Within MACE-MPA-0 (machine-learned potential), rhombohedral K2ClBr (space group R-3m, #166) (+1.6% equibiaxial strain in (0001)) is found to have a V/N of 35.7 A^3/atom. hexagonal TiReSe4 (space group P-6m2, #187) was studied in PBE+D3(BJ), where its V/N equals 20.3 A^3/atom. tetragonal SnGe (space group I-4m2, #119) was studied in GFN1-xTB (tight binding), where its V/N equals 20.0 A^3/atom. epsilon-MoO3 (under uniaxial strain of +0.5% in the [010] direction) was studied in LDA, where its V/N equals 11.9 A^3/atom. In experiments on unstrained MoO3 (Pnma), the volume is 12.68 Å³/atom (293 K, diffraction). Within GGA-PBEsol, cubic perovskite BaRuO3 is found to have a V/N of 12.6 A^3/atom. In experiments on BaRuO3 (R-3m), the volume is 13.78 Å³/atom (diffraction). Within MACE-MPA-0 (machine-learned potential), tetragonal Pb2TiNbO6 (space group P4/mmm, #123) is found to have a V/N of 13.3 A^3/atom. SrAgOF (space group P4/nmm) (at 8 GPa) was studied in PET-OMat-S (machine-learned potential), where its V/N equals 14.6 A^3/atom. Within PET-MAD-S 1.6 (machine-learned potential), trigonal In2AlSb3 (space group P3m1, #156) (under uniaxial strain of -2% in the [11-20] direction) is found to have a V/N of 32.8 A^3/atom. Within r²SCAN, orthorhombic PbZrO3 (space group Cmcm, #63) (under uniaxial strain of +0.8% in the [100] direction) is found to have a V/N of 14.2 A^3/atom. As measured, unstrained PbZrO3 (Pbam) has a volume of 14.27 Å³/atom (100 K, diffraction). Within BKS (force field), monoclinic SiO2 (space group C2/c, #15) (remark: doubtful: it relaxed to a cell whose proportions differ from the given one's by over 8%) is found to have a V/N of 13.2 A^3/atom. As measured, it has a volume of 17.22 Å³/atom (diffraction). rhombohedral Co3NiGeSi3 (space group R3, #146) (-1% equibiaxial strain in (0001)) was studied in GGA-PBEsol, where its V/N equals 10.9 A^3/atom. scheelite-type YVO4 was studied in MACE-MPA-0 (machine-learned potential), where its V/N equals 12.4 A^3/atom. As measured, YVO4 (I41/amd) has a volume of 13.28 Å³/atom (diffraction). Hf5S2Se8 (space group P-3m1) (+1.5% biaxial strain in the (0001) plane) was studied in PET-OMat-S+D3(BJ) (machine-learned potential), where its V/N equals 24.3 A^3/atom. Within GGA-PBE, rhombohedral Pb2TeS (space group R-3m, #166) (under uniaxial strain of -1% in the [11-20] direction) is found to have a V/N of 31.3 A^3/atom. hexagonal CuIn2GeO6 (space group P-6m2, #187) (+2.4% equibiaxial strain in (0001)) was studied in r²SCAN, where its V/N equals 11.9 A^3/atom. orthorhombic FeSe2 (under uniaxial strain of +1.2% in the [010] direction) was studied in LDA (remark: doubtful), where its V/N equals 15.8 A^3/atom. As measured, unstrained FeSe2 (Pnnm) has a volume of 16.61 Å³/atom (diffraction).